zinc-blende gallium(III) arsenide by PBE+D3(BJ) => polycrystalline P-wave velocity 4.858 km s⁻¹, polycrystalline transverse sound velocity 2.831 km s⁻¹, elastic Debye temperature θD 329.2 K [observed: longitudinal speed of sound 5.2 km/s (293 K), transverse speed of sound 3.35 km/s (300 K), Debye temperature 344 K (cubic)]
In3GaP4 in P-43m, on the lattice of In3GaAs4 by PBEsol => polycrystalline P-wave velocity 4.471 km s⁻¹, polycrystalline transverse sound velocity 2.783 km s⁻¹, elastic Debye temperature θD 305.1 K
cubic TlCaF3 by PET-OMat-S (machine-learned potential) => polycrystalline P-wave velocity 3.873 km s⁻¹, polycrystalline transverse sound velocity 2.085 km s⁻¹, elastic Debye temperature θD 262.7 K
Cd4Te3Se in P-43m by Stillinger-Weber (force field) => polycrystalline P-wave velocity 3.566 km s⁻¹, polycrystalline transverse sound velocity 1.939 km s⁻¹, elastic Debye temperature θD 202.2 K
VZrC2 in P4/mmm, #123, in the HfZrC2 lattice by PBE => polycrystalline P-wave velocity 7.188 km s⁻¹, polycrystalline transverse sound velocity 4.598 km s⁻¹, elastic Debye temperature θD 643.0 K
half-Heusler HfPtGe by PET-OMat-S+D3(BJ) (machine-learned potential) => polycrystalline P-wave velocity 4.396 km s⁻¹, polycrystalline transverse sound velocity 2.150 km s⁻¹, elastic Debye temperature θD 268.9 K
TaHg3 in Pm-3m, #221 by PBE => polycrystalline P-wave velocity 3.204 km s⁻¹, polycrystalline transverse sound velocity 1.579 km s⁻¹, elastic Debye temperature θD 192.9 K
zirconium monocarbide (ZrC) in Fm-3m, #225, in the TaC lattice by PBE => polycrystalline P-wave velocity 9.475 km s⁻¹, polycrystalline transverse sound velocity 5.423 km s⁻¹, elastic Debye temperature θD 801.0 K [observed: unstrained ZrC (NaCl type, Fm-3m): Debye temperature 649 K (calorimetric)]
SnSrTi2O6 in Fm-3m, #225 by SevenNet-0 (machine-learned potential) => polycrystalline P-wave velocity 7.293 km s⁻¹, polycrystalline transverse sound velocity 4.064 km s⁻¹, elastic Debye temperature θD 583.8 K
C15 CaAl2 in Fd-3m, #227 by PBEsol => polycrystalline P-wave velocity 6.925 km s⁻¹, polycrystalline transverse sound velocity 4.254 km s⁻¹, elastic Debye temperature θD 507.2 K
FePd3 in Pm-3m, #221, in the FeCo3 lattice by PET-OMat-S (machine-learned potential) => polycrystalline P-wave velocity 8.046 km s⁻¹, polycrystalline transverse sound velocity 3.652 km s⁻¹, elastic Debye temperature θD 550.2 K
B2 RuAl in Pm-3m by MACE-MPA-0 (machine-learned potential) => polycrystalline P-wave velocity 6.707 km s⁻¹, polycrystalline transverse sound velocity 3.931 km s⁻¹, elastic Debye temperature θD 543.3 K
rock-salt YS in Fm-3m by PET-OMat-S (machine-learned potential) => polycrystalline P-wave velocity 5.210 km s⁻¹, polycrystalline transverse sound velocity 2.410 km s⁻¹, elastic Debye temperature θD 292.5 K [observed: longitudinal speed of sound 5.79 km/s (from the elastic constants, on a single crystal), transverse speed of sound 3181 m/s (NaCl type, polycrystal), Debye temperature 387 K (NaCl structure, from elastic constants, from measured elastic constants)]
La3ScC in Pm-3m, #221 by PET-MAD-S 1.6 (machine-learned potential) => polycrystalline P-wave velocity 3.462 km s⁻¹, polycrystalline transverse sound velocity 1.913 km s⁻¹, elastic Debye temperature θD 205.7 K
cubic SrTiO3 in Pm-3m by SevenNet-0 (machine-learned potential) => polycrystalline P-wave velocity 7.756 km s⁻¹, polycrystalline transverse sound velocity 4.463 km s⁻¹, elastic Debye temperature θD 639.8 K [observed: longitudinal speed of sound 8.03 km/s (perovskite, isotropic aggregate), transverse speed of sound 4.78 km/s (perovskite structure, polycrystal), Debye temperature 689.6 K (perovskite, cubic, 298 K, from elastic constants, Hill average of single-crystal constants, ultrasonic pulse)]
K4SnTe4 in P-43m, #215 by SevenNet-0 (machine-learned potential) => polycrystalline P-wave velocity 1.989 km s⁻¹, polycrystalline transverse sound velocity 0.985 km s⁻¹, elastic Debye temperature θD 93.32 K